| formula | space group | system | expt. | method | result |
|---|---|---|---|---|---|
| Lu2ZnSe4 | Fd-3m | - | - | HSE06+D3 | formation energy -1.7 eV/atom |
| LaMn2As2 | I4/mmm | - | - | r²SCAN | volume 20 Å³/atom |
| orthorhombic YMnO3 | Pnma | gap: HSE06, wavelength: 589, thickness: 500 | YMnO3 (hexagonal, P63cm): refractive index 4 (far infrared, 15 to 50 cm-1, far-infrared transmission) | r2SCAN+U with independent particles and HSE06's gap, at long wavelengths | long-wave refractive index by independent particles 2.23; long-wave birefringence by independent particles 0.128 |
| NaSbSe$_{2}$ | P2$_{1}$/c, No. 14 | - | NaSbSe2 (Fm-3m): band gap 1.3 eV (298 K, approximate) | DD-r2SCANH with spin-orbit coupling | calculated band gap 1.6 eV |
| T′-lanthanum copper oxide | I4/mmm, No. 139 | - | - | r²SCAN | calculated band gap 0.2 eV |
| FeO (ferrous oxide) | P4$_{2}$/mmc, No. 131 | - | FeO (R-3m): volume 10.07 Å³/atom (8 K, diffraction) | HSE06 | volume 12 Å³/atom |
| cesium palladium bismuth arsenide (Cs$_{2}$PdBiAs) | P2$_{1}$/m, No. 11 | - | - | HSE06 | calculated band gap 1.3 eV |
| thallium titanium fluoride (Tl$_{4}$Ti$_{3}$F$_{13}$) | P1, No. 1 | - | - | r2SCAN+U | net magnetic moment 0.1 μB/atom |
| lead magnesium selenide (Pb$_{2}$Mg$_{5}$Se$_{7}$) | R$\bar{3}$m, No. 166 | - | - | HSE06 | calculated least direct gap 1.82 eV |
| Bi2Mn2S5 | R-3m | - | - | HSE06 | calculated least direct gap 1.38 eV; density 4.70 g/cm³ |
| gadolinium bismuth telluride (GdBi$_{6}$Te$_{2}$) | P$\bar{3}$m1, No. 164 | - | - | r²SCAN | net magnetic moment 0.0 μB/atom |
| cobalt scandium oxide (CoScO$_{3}$) | Pnma, No. 62 | - | - | GGA-PBE | calculated band gap 0.6 eV |
| NO$_{3}$Br (bromine mononitrate) | Cmc2$_{1}$, No. 36 | - | - | r2SCAN+D4 | density 2.91 g/cm³; energy above competing phases 47 meV/atom |
| HfO2 | P-3m1 | - | HfO2 (phase not stated): density 10.2 g/cm³ | vdW-DF3-opt2 | density 8.34 g/cm³; energy above competing phases 299 meV/atom |
| Lu-Pt compound LuPt | Pm$\bar{3}$m, No. 221 | - | LuPt (Pnma): formation enthalpy -236.8 kJ/mol, or -1.227 eV/atom (298 K, high temperature calorimetry) | r²SCAN | formation energy -1.3 eV/atom |
| Cu$_{3}$ICl$_{2}$ | I$\bar{4}$m2, No. 119 | - | - | r2SCAN+rVV10 | formation energy -0.4 eV/atom |
| sodium actinium vanadium oxide (Na$_{2}$Ac$_{2}$V$_{3}$O$_{10}$) | I4/mmm, No. 139 | - | - | r2SCAN+U | volume 12 Å³/atom |
| barium calcium selenide (BaCa$_{3}$Se$_{4}$) | P$\bar{6}$m2, No. 187 | - | - | HSE06 | calculated least direct gap 2.89 eV |
| L11 CoPt | - | - | CoPt (P4/mmm): ordered moment 1.7 μB (for Co, on a powder), saturation magnetisation 1 T (0 K, bulk) | r²SCAN | largest atomic moment 2.09 μB; magnetisation 0.97 T; size of the spin polarisation at Fermi level 63 %; lead of parallel spins over the best other order 112 meV per magnetic atom |
| PmMg9Zn6Bi11 | P1 | - | - | r²SCAN | density 6.31 g/cm³; energy above competing phases 105 meV/atom; states at Fermi level 0.02 per eV per atom |
| potassium barium bismuth chloride (KBaBiCl$_{6}$) | Pc, No. 7 | - | - | r2SCAN+rVV10 | density 3.44 g/cm³; energy above competing phases 85 meV/atom; cohesive energy 3.53 eV/atom |
| copper iron scandium oxide (Cu$_{3}$Fe$_{4}$ScO$_{12}$) | Im$\bar{3}$, No. 204 | - | - | r2SCAN+U | largest atomic moment 3.89 μB; magnetisation 0.00 T; lead of parallel spins over the best other order -199.6 meV per magnetic atom |
| Fe-Pt-Be compound FePtBe$_{2}$ | I4/mmm, No. 139 | - | - | r²SCAN | calculated band gap 0.0 eV |
| TiOF (titanium(III) oxyfluoride) | P2$_{1}$/m, No. 11 | - | - | r2SCAN+rVV10 | volume 11 Å³/atom |
| (CNCl)(CCl4) | Cc | - | - | r2SCAN+D4 | volume 25 Å³/atom |
| zirconium copper antimonide (Zr$_{2}$CuSb$_{3}$) | P$\bar{4}$m2, No. 115 | compare: mixture | volume 22.51 Å³/atom (diffraction) | GGA-PBEsol | volume in PBEsol 21.39 Å³ per atom; formation energy in PBEsol -0.517 eV per atom |
| LiMnO$_{2}$ (lithium manganese dioxide) | Cm, No. 8 | - | - | r2SCAN+U+rVV10 | calculated least direct gap 1.41 eV |
| cubic rubidium perchlorate | - | - | RbClO4 (Pnma): density 3.01 g/cm³ | r²SCAN | density 2.78 g/cm³; energy above competing phases 53 meV/atom; cohesive energy 2.94 eV/atom |
| Ce-Pd-Zn compound Ce$_{2}$Pd$_{6}$Zn$_{11}$ | R$\bar{3}$m, No. 166 | - | - | GGA-PBE | largest atomic moment 0.84 μB; magnetisation 0.07 T; size of the spin polarisation at Fermi level 49 %; lead of parallel spins over the best other order 1 meV per magnetic atom |
| Na3Mn2GeP | P4mm | - | - | GGA-PBE | density 3.44 g/cm³; energy above competing phases 173 meV/atom; cohesive energy 2.70 eV/atom; states at Fermi level 0.10 per eV per atom |
| MnPO$_{4}$·6H$_{2}$O | Cc, No. 9 | - | - | r2SCAN+U+rVV10 | calculated least direct gap 1.25 eV |
| manganese niobium iodide (MnNbI$_{6}$) | C2, No. 5 | - | - | r2SCAN+U+rVV10 | largest atomic moment 4.60 μB; magnetisation 0.24 T; lead of parallel spins over the best other order 1 meV per magnetic atom |